crystal	space group	case	theory	result	measured
trigonal TcRu3B6	P3m1	-	DFT-r2SCAN	magnetic moment 0.0 μB per atom	-
orthorhombic LuSI	Pmmn	-	r2SCAN+rVV10	formation energy -2.0 eV per atom	-
BaIr2P2	I4/mmm	compare: structure	DFT (LDA)	volume in LDA 19.03 Å³ per atom; formation energy in LDA -0.920 eV per atom	volume 19.58 Å³/atom (diffraction)
cubic Na3SeF	Pm-3m	-	DFT-r2SCAN	volume 18 Å³ per atom	-
rhombohedral copper(I) hexafluoroantimonate	R-3	-	DFT-r2SCAN	density 4.17 g/cm³; energy above competing phases 58 meV/atom; cohesive energy 3.64 eV/atom	-
Na9Li16Lu6Ir5	P4/mmm	-	DFT-r2SCAN	magnetic moment 0.0 μB per atom	-
orthorhombic Mg2RuH4	Cmcm	temperature: 600, bands: hse06, doping: 21	Boltzmann transport at a constant relaxation time (r2SCAN's bands fitted to HSE06's, with spin-orbit coupling)	Seebeck coefficient with 10²¹ holes per cm³ at 600 K from the bands alone 52 μV/K; conductivity mass with 10²¹ holes per cm³ at 600 K 0.80 mₑ; complexity factor with 10²¹ holes per cm³ at 600 K 1.1; peak power factor with holes at 600 K for 10 fs 9.7 μW/(cm K²); peak power factor with holes at 600 K for 10 fs along the best axis 19.4 μW/(cm K²); ratio of the best axis's peak power factor with holes at 600 K to the worst axis's at that doping 5.1	-
trigonal Li5VO2F4	P-3m1	-	DFT-HSE06	volume 8 Å³ per atom	-
trigonal CaMn2Sb2	P-3m1	-	r2SCAN+rVV10, averaged at 300 K	mean hole mass 0.41 mₑ	-
AcAgBi2	P4/nmm	-	DFT-r2SCAN	volume 31 Å³ per atom	-
monoclinic W7ReAlSi3	C2	-	DFT-r2SCAN	calculated band gap 0.0 eV	-
tetragonal Ti7Ru4Cu4	I4/mmm	-	DFT-PBE	spin polarisation of the current, negative for the minority spin 0.0 %; ratio of the middle to the lowest plasma frequency 3.6	-